First-principles data

formula  symmetry  experiment  theory  result
rocksalt scandium monosulfide  -  volume 17.23 Å³/atom (diffraction)  PBEsol, at 300 K with vibrations  volume at 300 K with vibrations by PBEsol 17.28 Å³ per atom
HfNF  P4/nmm  -  HSE06  calculated band gap 3.72 eV